Computed values

ordered MoS$_{1.5}$Se$_{0.5}$, sheet, on the lattice of Ge2S3Se by r²SCAN => density of electronic states g(E) within roughly 0.2 eV on either side of the Fermi level 0.400 states/eV per atom
Mo2SeTe3, sheet by GGA-PBE (remark: doubtful) => conduction band minimum below the vacuum level 3.95 eV
wurtzite MgS by AM05 => Hill shear modulus 18.65 GPa, Young's modulus (Voigt–Reuss–Hill average) 50.38 GPa, C11 84.38 GPa, C12 47.85 GPa, C13 41.76 GPa
monoclinic CoGe (C2/m, No. 12), -0.8% biaxial strain in the (001) plane by GGA-PBEsol => maximum distance from Ge to its first-shell neighbors 2.462 Å, strain along the (001) plane normal 0.540 %
PbCaZrTiO6 (F-43m) by GGA-PBE => conduction-band effective mass 0.67 m0
LiBiO3 (R-3c), -2% biaxial strain in the (0001) plane by PBE0@PBE => theoretical E$_{g}$ 2.28 eV; vs experiment: unstrained LiBiO3 (Pccn): optical gap = 1.8 eV (diffuse reflectance)
O$_{5}$SnW (Pmn2$_{1}$, No. 31), -4.5% biaxial strain in the (010) plane, other dimensions held by r²SCAN => average nearest-neighbor distance 1.846 Å, minimum first-shell coordination distance d$_{min}$ of Sn 1.923 Å, maximum distance from Sn to its first-shell neighbors 1.966 Å
ordered Ge$_{0.75}$Si$_{0.25}$O$_{2}$ (P2/m, No. 10) by PBE0@PBE => theoretical E$_{g}$ 5.00 eV
C$_{6}$Cr$_{3}$Ir$_{20}$ (Fm$\bar{3}$m, No. 225) by GGA-PBE => a-axis lattice constant 11.40 Å
Sc5InN6 (P4/mmm) by vdW-DF-cx => atomic volume 11.6 Å3/atom
LiBiPb2O6 (R3), -0.5% biaxial strain in the (0001) plane by GGA-PBEsol => hole conductivity effective mass (directional harmonic mean) 1.927 m0, elastic strain energy 0.500 meV/atom, ⟨σ$_{∥}$⟩ (tension positive) -0.863 GPa
ordered Hg$_{0.8}$Zn$_{0.2}$S (R3m, No. 160), -1.6% biaxial strain in the (10-10) plane by PBE0+D3(BJ)-ATM => theoretical E$_{g}$ 1.25 eV
Ge$_{2}$N$_{8}$Si$_{3}$Zr (Pm, No. 6) by GGA-PBEsol => E$_{f}$ -0.79 eV atom⁻¹
ErMo$_{4}$Nb (F$\bar{4}$3m, No. 216), -2% uniaxial strain along [110] by GGA-PBEsol => density of electronic states g(E) within roughly 0.2 eV on either side of the Fermi level 1.294 states/eV per atom, spin polarization near the Fermi level -55.62 %, maximum atom-resolved spin moment 2.684 μB, elastic strain energy 3.660 meV/atom, uniaxial stress (tension positive) -3.257 GPa
CoMnPdPt$_{5}$ (Pmm2, No. 25) by GGA-PBEsol => crystallographic density D$_{x}$ 17.51 g/cc, average nearest-neighbor distance 2.673 Å, a-axis lattice constant 3.816 Å, b-axis length 3.858 Å, lattice parameter c 7.703 Å, mean Pt-site bond distance (CN = 12) 2.722 Å
AlInO$_{3}$ (R32, No. 155), -2.25% biaxial strain in the (11-20) plane, other dimensions held by GGA-PBE => conduction-band effective mass 0.27 m0
Co$_{2}$PtSi$_{6}$ (P$\bar{3}$m1, No. 164) by LDA => atomic volume 13.4 Å3/atom
HfO$_{6}$PbSc$_{2}$ (R$\bar{3}$, No. 148), at 3 GPa by GGA-PBEsol => a-axis lattice constant 5.634 Å, lattice parameter c 15.05 Å, crystallographic density D$_{x}$ 6.883 g/cc, average nearest-neighbor distance 2.074 Å, mean Sc-site bond distance (CN = 6) 2.145 Å
BN (Fmm2) by LDA => theoretical E$_{g}$ 3.34 eV; vs experiment: BN (phase not stated): band gap = 6.4 eV (300 K, indirect)
O$_{4}$SiTi (C2, No. 5) by rigid-ion Morse (force field) (remark: without LO-TO splitting) => highest Γ-point phonon frequency 1064 cm-1
HfMoP$_{2}$ (Imm2, No. 44), -2.4% uniaxial strain along [001], other dimensions held by SevenNet-0 (machine-learned potential) => elastic strain energy 6.853 meV/atom, uniaxial stress (tension positive) -5.809 GPa
ordered Zr$_{1.5}$Hf$_{1.5}$N$_{4}$ (R$\bar{3}$m, No. 166) by PET-OMat-S (machine-learned potential) => E$_{f}$ -1.67 eV atom⁻¹
MnPS$_{3}$ (C2/m, No. 12), +3.6% shear strain between [010] and [100] by LDA => theoretical E$_{g}$ 0.76 eV; vs experiment: unstrained MnPS3 (layered MPS3 structure, C2/m): band gap = 2.94 eV (5 K, optical)
AsIn$_{2}$N (P$\bar{4}$m2, No. 115), -1% biaxial strain in the (001) plane by r2SCAN+rVV10 => atomic volume 21.0 Å3/atom